Simulation summary

Formula	Symmetry	Functional	Result	expt.
monoclinic Y2BrCl2	#12	HSE06	calculated bandgap 1.22 eV	-
rhombohedral CuCoO3	#155	r2SCANh	highest magnetic moment on any atom 1.02 μ_B; saturation magnetisation μ_0M_s 0.53 T; E(lowest non-FM order) − E(FM) 37 meV per magnetic atom	-
tetragonal MgPt4Cd2Zn	#123	r2SCAN	magnetization M 0.00 μ_B/atom	-
orthorhombic CaFeO2Br	#63	r2SCAN linear response	Curie-Weiss temperature from linear response -1008 K	-
orthorhombic LaGaO3	Pnma	the RPA on the volume (on PBEsol's orbitals)	RPA equilibrium volume 11.84 Å³/atom	volume = 11.74 Å³/atom (diffraction)
tetragonal LuMnGe	#129	r2SCAN	formation energy from the elements -0.66 eV/atom	-
orthorhombic RaBaFe2O5	#71	HSE06	calculated Eg^dir 2.17 eV	-
InS	R-3m	r2SCAN+rVV10	magnetization M 0.00 μ_B/atom	-